* YbAgO2 (R-3m), at 300 K: r²SCAN lattice thermal conductivity (a) 14 W/(m K), lattice thermal conductivity (b) 14 W/(m K), lattice thermal conductivity (c) 16 W/(m K)
* BiHgN (C2/m): r²SCAN+rVV10 (remark: without LO-TO splitting) highest zone-center phonon frequency 2355 cm⁻¹
* GaAlBi2 (R3m): r²SCAN+rVV10 (remark: may be too low, without LO-TO splitting) highest phonon frequency 307 cm-1
* CoGa2S4 (I-42m), at 300 K: r²SCAN lattice thermal conductivity 18 W/(m K), isotopically pure lattice thermal conductivity 18 W/(m K), lattice thermal conductivity in 100 nm grains 7.9 W/(m K), lattice thermal diffusivity 10 mm²/s, isochoric heat capacity 1.79 MJ/(m³ K), heat capacity weighted anharmonic linewidth percent of frequency 0.61
* CaCu4P2 (P42/mnm): r²SCAN phonon energy below which half of the resistivity at 77 K lies 14 meV
* SrYAgTe2Se (Cmcm): r²SCAN+rVV10 calculated band gap 1.2 eV
* LiCaVF6 (P312): r²SCAN+U rms displacement along one axis at 0 K (Li) 0.089 Å, rms displacement along one axis at 0 K (Ca) 0.049 Å, rms displacement along one axis at 0 K (V) 0.041 Å, rms displacement along one axis at 0 K (F) 0.065 Å
* LuCuS2 (P3m1): r²SCAN mean phonon frequency (Lu) 104 cm-1, mean phonon frequency (Cu) 112 cm-1, mean phonon frequency (S) 261 cm-1
* NbSbF10 (P-1), hole transport: HSE06 + SOC (remark: The holes are so heavy that they may hop rather than move in bands, which the calculation assumes) Seebeck coefficient at 600 K (doping 1e+18 per cm³) 837 μV/K, Seebeck coefficient at 600 K (doping 1e+19 per cm³) 639 μV/K, Seebeck coefficient at 600 K (doping 1e+20 per cm³) 441 μV/K, Seebeck coefficient at 600 K (doping 1e+21 per cm³) 245 μV/K
* RhTeCl (C2/m), for T = 300 K: r²SCAN+rVV10 lattice thermal conductivity 9.0 W/(m K), isotopically pure lattice thermal conductivity 9.2 W/(m K), lattice thermal conductivity in 100 nm grains 5.9 W/(m K), lattice thermal diffusivity 5.4 mm²/s, isochoric heat capacity 1.68 MJ/(m³ K), heat capacity weighted anharmonic linewidth percent of frequency 0.89
* yttrium chromate(VI) (Fddd): r²SCAN (remark: without LO-TO splitting) highest zone-center phonon frequency 1024 cm⁻¹
* Ba3SrSb2O9 (P-1), holes: HSE06 + SOC (remark: The holes are so heavy that they may hop rather than move in bands, which the calculation assumes) Seebeck coefficient at 300 K (doping 1e+18 per cm³) 714 μV/K, Seebeck coefficient at 300 K (doping 1e+19 per cm³) 516 μV/K, Seebeck coefficient at 300 K (doping 1e+20 per cm³) 320 μV/K, Seebeck coefficient at 300 K (doping 1e+21 per cm³) 133 μV/K
* GdB3O6 (C2/c): r²SCAN and HSE06 highest polar longitudinal frequency 1580 cm-1
* Mg5CdO6 (C2/m): r²SCAN (remark: without LO-TO splitting) highest zone-center phonon frequency 589 cm⁻¹
* AgAlTeS (I2_12_12_1), CB electrons: r²SCAN + SOC highest power factor over relaxation time (300 K) 1.9 ×10¹⁰ W/(m K² s), highest power factor over relaxation time (600 K) 5.3 ×10¹⁰ W/(m K² s), highest power factor over relaxation time (900 K) 9.6 ×10¹⁰ W/(m K² s)
* lithium triniobate (C2/c): r²SCAN calculated band gap 3.4 eV [observed: LiNb3O8 (P21/c): band gap = 3.71 eV (powder, diffuse reflectance)]
* ZnCrP2O7 (P-1): r²SCAN+U vibrational free energy (50 K) 90 meV/atom, vibrational free energy (100 K) 89 meV/atom, vibrational free energy (200 K) 81 meV/atom, vibrational free energy (298 K) 66 meV/atom, vibrational free energy (600 K) -9 meV/atom, vibrational free energy (1000 K) -161 meV/atom
* Ag2InAlSe4 (I-4): r²SCAN+rVV10 and r²SCAN electron Frohlich coupling 0.326, electron polaron binding 8.5 meV, electron polaron mass 0.13 m_e, hole Frohlich coupling 0.784, hole polaron binding 20 meV, mean longitudinal polar phonon 26 meV
* Ba4O3 (P-43m): r²SCAN and r²SCAN+rVV10 electronic permittivity 17.4, ionic permittivity 4.17, refractive index 4.18, birefringence 0.000, reflectance below the gap 0.377, electronic polarisability 44.3 Å³ per formula unit
* In2CrSbO8 (Cmmm): r²SCAN+U (remark: has imaginary modes) most imaginary phonon frequency -47 cm-1, highest phonon frequency 804 cm-1, highest longitudinal phonon frequency at gamma 783 cm-1
* copper(II) orthovanadate (P2_1/c): PBEsol+U strongest infrared line 678 cm-1, strongest infrared line's intensity 2684 km/mol, total infrared intensity 11891 km/mol, highest polar longitudinal frequency 933 cm-1
* Cd2Sn2SbP3 (C2), for T = 600 K: r²SCAN+rVV10 lattice thermal conductivity within one 100 nm grain (a) 1.9 W/(m K), lattice thermal conductivity within one 100 nm grain (b) 1.8 W/(m K), lattice thermal conductivity within one 100 nm grain (c) 2.0 W/(m K)
* CdZn4Te4S (Imm2): r²SCAN (remark: signs depend on the cell's orientation) second-harmonic coefficient (d31) -45.4 pm/V, second-harmonic coefficient (d32) 41.4 pm/V, second-harmonic coefficient (d33) -0.03 pm/V
* LaTaO4 (Cmc21), holes: r²SCAN + SOC Seebeck coefficient at 900 K (doping 1e+18 per cm³) 847 μV/K, Seebeck coefficient at 900 K (doping 1e+19 per cm³) 648 μV/K, Seebeck coefficient at 900 K (doping 1e+20 per cm³) 450 μV/K, Seebeck coefficient at 900 K (doping 1e+21 per cm³) 253 μV/K